Computed values

Task: estimate the HISS+SOC result for the (001) surface of orthorhombic CsMnO4 [Pnma] (4.0 Å film).
Answer: calculated direct band gap 4.291 eV

Q: What does GW (G0W0@r2SCAN) give for HgTeSe2 [C2/m]?
A: The calculated direct band gap is 1.183 eV.

Task: estimate the r2SCAN result for a 2D slab of TiSnSe₄ [P2/c] (1-layer slab).
Answer: calculated direct band gap 0.634 eV

Task: estimate the r2SCAN result for Na3BrI2 [Immm].
Answer: calculated direct band gap 4.348 eV

Task: estimate the HSE06 result for Ag₂AlBO₄(100) [I4̄] (9.6 Å slab).
Answer: calculated direct band gap 2.661 eV

Q: What does HSE06 give for Nb₂Te₃(010) [P2₁/m] (3.6 Å slab)?
A: The calculated direct band gap is 0.451 eV.

Task: estimate the HSE06 result for the (100) surface of Cd2SnGeAs4 [I-4] (6.0 Å film).
Answer: calculated direct band gap 1.513 eV

Q: What does HSE06+D3 give for Hf₂TiS₅Se [Cm]?
A: The calculated direct band gap is 1.259 eV.

In the lab, bulk KBr (Fm-3m) shows a band gap of 7.3 eV (threshold of recombination-luminescence excitation).
Task: estimate the GW (G0W0@r2SCAN) result for rock-salt potassium bromide(001) [Fm3̄m] (19.7 Å slab) (remark: doubtful).
Answer: calculated direct band gap 7.387 eV

Task: estimate the HSE06 result for NaCuC₂(110) [P4/mmm] (10.5 Å slab).
Answer: calculated direct band gap 2.582 eV

Task: estimate the HSE06 result for ordered In₀.₇₅Ga₀.₂₅P₀.₂₅Sb₀.₇₅(010) [Cm] (8.8 Å slab).
Answer: calculated direct band gap 1.521 eV

Task: estimate the r2SCAN result for ZnHfN₂(112̄0) [R3̄m] (6.6 Å slab).
Answer: calculated direct band gap 2.117 eV

Q: What does HSE06 give for ordered Ga₀.₄Al₀.₆As₀.₆Sb₀.₄(100) [Imm2] (6.2 Å slab)?
A: The calculated direct band gap is 0.970 eV.

Task: estimate the LDA result for a 2D slab of FePb₂C₆N₆ [P3̄] (1-layer slab).
Answer: calculated direct band gap 3.448 eV

Q: What does HSE06 give for Sc2Ga3AlN6 [C2/m]?
A: The calculated direct band gap is 2.990 eV.

Q: What does HSE06 give for AgHgSI(010) [P2₁2₁2₁] (3.8 Å slab)?
A: The calculated direct band gap is 3.134 eV.

Task: estimate the HSE06 result for laurionite-type SrHOI(010) (8.4 Å slab).
Answer: calculated direct band gap 4.507 eV

Q: What does WC give for the (100) surface of MgAg2GeTe4 [I-42m] (15.8 Å film)?
A: The calculated direct band gap is 0.345 eV.

Q: What does PBEsol give for the (110) surface of Ga2Si2O7 [C2/m] (9.7 Å film)?
A: The calculated direct band gap is 3.091 eV.

Task: estimate the PBEsol result for the (110) surface of GaAlNP [Pmc21] (6.1 Å film).
Answer: calculated direct band gap 2.462 eV

Task: estimate the r2SCAN result for In2SnTeO8 [Cmmm].
Answer: calculated direct band gap 1.360 eV

Task: estimate the HISS result for YAuO₂ [R3̄m].
Answer: calculated direct band gap 3.948 eV and hole effective mass (harmonic mean over directions) 0.557 mₑ

Task: estimate the HISS+SOC result for the (001) surface of marrite (AgPbAsS₃) (3.6 Å slab).
Answer: calculated direct band gap 2.716 eV

Q: What does HSE06 give for ordered Cs₀.₂₅Rb₀.₇₅Au(112̄0) [R3̄m] (11.5 Å slab)?
A: The calculated direct band gap is 1.293 eV.

Task: estimate the HISS result for the (001) surface of Cu2ZrS3 [C2/m] (12.8 Å film).
Answer: calculated direct band gap 1.816 eV

Task: estimate the HSE06 result for ordered Cd₀.₅Hg₀.₅S [Pmc2₁].
Answer: calculated direct band gap 1.266 eV

Q: What does HSE06 give for the (001) surface of scheelite LuNbO4 [I41/a] (8.1 Å film)?
A: The calculated direct band gap is 5.437 eV.

Task: estimate the HSE06 result for Hg₂ZnS₃ [Cmc2₁].
Answer: calculated direct band gap 1.254 eV

Q: What does PBEsol give for HgGa₂Se₂(010) [C2/m] (3.7 Å slab)?
A: The calculated direct band gap is 1.464 eV.

Task: estimate the HSE06 result for SrBiF₅ [C2/c].
Answer: calculated direct band gap 6.011 eV

Task: estimate the HISS+SOC result for TiGeTe₄ [Cmc2₁].
Answer: calculated direct band gap 0.925 eV and hole effective mass (harmonic mean over directions) 0.377 mₑ

Q: What does HSE06 give for ordered In₀.₂Ga₀.₂Al₀.₆P(100) [Imm2] (5.9 Å slab)?
A: The calculated direct band gap is 1.257 eV.